Simulation summary

r2SCAN+rVV10 predicts that AlSiCN in P3m1 has a ρ_calc of 3.25 g/cc, a ΔE vs. competing phases of 39 meV/atom and a crystal binding energy relative to isolated atoms of 6.23 eV per atom.

r²SCAN predicts that Sc12MgNi6 in Im-3 (remark: the magnetic order is undecided) has a maximum atomic magnetic moment μ_max of 0.06 Bohr magnetons, a volume magnetization μ0M of 0.08 T, a modulus of the electron spin polarization P(EF) of 23 % and a ferromagnetic stabilization energy relative to the lowest competing magnetic order of 2 meV per magnetic atom.

r2SCAN+U predicts that BaMgScF7 in P21/c has a magnetization M of 0.00 μB per atom.

rev-vdW-DF2 gives 1T-HfTe2 in P-3m1 a ρ_calc of 8.04 g/cc, a ΔE vs. competing phases of -92 meV/atom and a total density of states (TDOS) at EF of 0.30 per eV per atom.

Meep, on r2SCAN with the gap of HSE06 gives Fe(SCN)2 (iron(II) thiocyanate) in C2/m a wire grid polarizer contrast ratio at 248 nm of 7.3 dB and a transmission of the wire grid at 248 nm of 75 %.

r²SCAN predicts that CaSc2O4 (calcium scandate) in Pnma has a V/N of 11.7 A^3/atom. In experiments on it, the volume is 12.20 Å³/atom (diffraction).

Boltzmann transport at a constant relaxation time (r2SCAN's bands fitted to HSE06's, with spin-orbit coupling) gives Zn3Te2Se in Imm2 (temperature: 900, bands: hse06, doping: 19) a thermopower at n = 10¹⁹ cm⁻³ and T = 900 K within the constant scattering time approximation of -199 μV K⁻¹, a transport effective mass at an electron density of 10¹⁹ cm⁻³ and 900 K of 0.17 m_e, a complexity factor at 900 K under 10¹⁹ cm⁻³ electron doping of 0.8, a (S²σ)_max for electron doping (CRTA, τ = 10 fs, T = 900 K) of 19.7 μW/(cm K²), a maximum n-type power factor along the best axis at 900 K (τ = 10 fs) of 32.0 μW/(cm K²) and a peak σS² along the most favorable axis relative to σS² along the least favorable axis at equal n-type doping (900 K) of 2.6.

r2SCAN's bands fitted to HSE06's (with spin-orbit coupling) predicts that LiBC (lithium borocarbide) in P63/mmc has a band gap used in the calculation (HSE06 with spin-orbit coupling) of 1.58 eV.

r2SCAN+rVV10 gives Cu2AsS4 in I-42m a hyperbolic window width ΔE of 0.00 eV, a chroma of 13, a lightness L* of 52, an a* value of 12, a yellowness (b*) of -6 and a plasma energy (minimum over polarisation directions) of 2.44 eV.

B3LYP, of the electrons alone, at long wavelengths predicts that MgZn2S3 in Cmc21 has an optical anisotropy Δn of 0.022 and a RI of 2.143.

Boltzmann equation in the hybrid HSE06 gives Ca2V3O8 in C2/m (remark: without scattering by spins, k-mesh untested) a maximum-to-minimum directional phonon thermal conductivity ratio at 300 K from HSE06 of 1.21, a κL along the lowest-κL direction (HSE06, 300 K) of 4.72 W/(m K) and an orientationally averaged κph at T = 300 K from the BTE with HSE06 force constants of 5.12 W/(m K).

r²SCAN gives SrLu2S4 in Pnma a LTC in the direction of easiest heat flow at 300 K from the phonon Boltzmann equation at the r2SCAN level of 4.50 W/(m K).